{"compound": "ordered ScGe0.5Sn0.5O3", "space_group": "#146", "method": "r²SCAN", "calculated band gap [eV]": 2.49}
{"compound": "AuAl", "space_group": "P63/mmc", "method": "LDA (VWN)", "calculated band gap [eV]": 0.00, "lab value": "AuAl (phase not stated): band gap 0 eV (metallic, no gap)"}
{"compound": "HfZrTi2Ge2Si6", "space_group": "C2", "method": "HSE", "calculated band gap [eV]": 0.00}
{"compound": "PtS2", "space_group": "#166", "system": "(0001) biaxial strain, ε = -3.6%", "method": "evGW0@r2SCAN", "calculated band gap [eV]": 1.52, "lab value": "unstrained PtS2 (P-3m1): band gap 0.7 eV (powder, quoted from Hulliger)"}